DFT results

| crystal | symmetry | case | method | remark | computed band gap [eV] | experimental value |
|---|---|---|---|---|---|---|
| orthorhombic BaZrO3 | Cmmm, no. 65 | cell parameters taken from PbZrO3 | LDA | - | 2.9 | unstrained BaZrO3 (cubic perovskite, Pm-3m): band gap = 5.33 eV |
| trigonal SrMg2Bi2 | P-3m1, no. 164 | - | PBE0@PBE | - | 1.6 | - |
| orthorhombic Fe2TaNbO8 | Imm2, no. 44 | - | HSE06 | not the ground state | 3.0 | - |
| monoclinic In4Ga2PAs5 | C2, no. 5 | - | PBE | - | 0.0 | - |
| monoclinic MgCdZn2S4 | Pm, no. 6 | (001)-plane biaxial strain: -1.5% | HSE06@PBE | - | 2.9 | - |
| SnGe3O8 | Cmmm | -3% uniaxial strain along [001] | PBE | - | 1.1 | - |
| Sr2ZrHfS6 | P-3m1 | on the lattice of Sr2ZrTiS6 | PBE | - | 0.0 | - |
| tetragonal Zr3Ti3In2C2 | P-4m2, no. 115 | - | PBEsol | - | 0.0 | - |
| trigonal GaInN2 | P3m1, no. 156 | - | HSE06 | - | 1.4 | In0.5Ga0.5N (alloy, wurtzite, P63mc): band gap = 1.75 eV (film, 295 K, optical absorption) |
| monoclinic Ge3SiO8 | C2/m, no. 12 | -2.4% uniaxial deformation along [001], cell otherwise fixed | HSE06@PBE | - | 4.6 | - |
| tetragonal Sr2AlNbO6 | P4/mmm, no. 123 | - | B3LYP | - | 2.1 | - |
| CoNiCu | I4mm | - | PBE | - | 0.0 | - |
| In4Se3S | - | 2D sheet | HSE06@PBE | - | 2.1 | - |
| hexagonal LaRe3Si2 | P6/mmm, no. 191 | - | LDA (VWN) | - | 0.0 | - |
| rhombohedral NaAsF6 | R-3, no. 148 | - | PBE | - | 5.1 | - |
| Cd2HgZn3S6 | P3m1 | - | PBE+D3(BJ) | - | 0.8 | - |
| La4LuSc3O12 | P-1 | +1% uniaxial strain along [001] | HSE06 | - | 5.9 | - |
| tetragonal Sr2GaSbO6 | P4/mmm, no. 123 | cell parameters taken from Ba2GaSbO6 | optB88-vdW | - | 0.0 | unstrained Sr2GaSbO6 (B-site ordered tetragonal double perovskite, I4/m): band gap = 3.83 eV (powder, 300 K, diffuse reflectance) |
| ScAlN2 | P3m1 | - | HSE06 | - | 4.4 | - |
| CsRbPdHgI6 | P4/nmm | - | PBE | - | 1.0 | - |
| B1 CsCl | - | - | PBE0@PBE | - | 7.0 | CsCl (Pm-3m): band gap = 8.3 eV |
| hcp Ta | P63/mmc, no. 194 | - | PBE | - | 0.0 | Ta (Im-3m): band gap = 0 eV (a metal, no gap) |
| trigonal Ga4TeSe3 | P3m1, no. 156 | uniaxial strain ∥ [11-20]: +2.4% | GW (G0W0@PBEsol) | doubtful: the step to a band edge, which was taken from another method's bands, may not hold here | 0.9 | - |
| GaAl2N3 | Pm | -0.5% uniaxial strain along [010] | PBE | - | 3.0 | GaAl2N3 (alloy, P63mc): band gap = 4.87 eV (film, optical transmittance and reflectance) |